Computed values

BaGe4O9 (P321) by HSE06 → V/N 13.3 Å3/atom; vs observed: BaGe4O9 (P3): volume = 13.17 Å³/atom (diffraction)
CaNiSn3 (Cmmm) by Meep, on r2SCAN → dense-line contrast of the mask 92.5 %, best focus (BF) difference between two pitches on the photomask 13.6 nm